At the evGW0@r²SCAN level, T-yttrium niobate shows a computed band gap of 6.2 eV. In experiments on YNbO4 (monoclinic fergusonite, C2/c), the band gap is 4.55 eV (powder, UV-vis diffuse reflectance).